1. NaNS2 (Imm2, orthorhombic): MACE-MPA-0 (machine-learned potential) (remark: doubtful: it relaxed to a cell whose proportions differ from the given one's by over 8%; without LO-TO splitting) ω_max(Γ) 860 cm⁻¹
2. ordered CGe1.5Si3.5 (Cm, monoclinic): GFN1-xTB (tight binding) (remark: without LO-TO splitting) ω_max(Γ) 697 cm⁻¹
3. ordered AlP0.25As0.5Sb0.25 (P3m1, trigonal): LDA (remark: without LO-TO splitting) ω_max(Γ) 427 cm⁻¹
4. ordered Sc0.75Al0.25N (R-3m, rhombohedral): PBEsol (remark: without LO-TO splitting) ω_max(Γ) 696 cm⁻¹
5. PbCaTi2O6 (Pmm2): MACE-MPA-0 (machine-learned potential) (remark: doubtful: it relaxed to a cell whose proportions differ from the given one's by over 8%; without LO-TO splitting) ω_max(Γ) 772 cm⁻¹
6. CdCr2S4 thiospinel, biaxially strained by +2.25% in the (001) plane: PBE (remark: without LO-TO splitting) ω_max(Γ) 357 cm⁻¹ [expt.: unstrained CdCr2S4 (cubic spinel, Fd-3m): highest zone-centre phonon 396 cm⁻¹ (single crystal, Raman scattering)]
7. Mg2ZrGeO6 (R3): rigid-ion Morse (force field) (remark: without LO-TO splitting) ω_max(Γ) 816 cm⁻¹
8. TaNi2 (I4/mmm, tetragonal), biaxially strained by +0.75% in the (100) plane: EAM (force field) (remark: without LO-TO splitting) ω_max(Γ) 251 cm⁻¹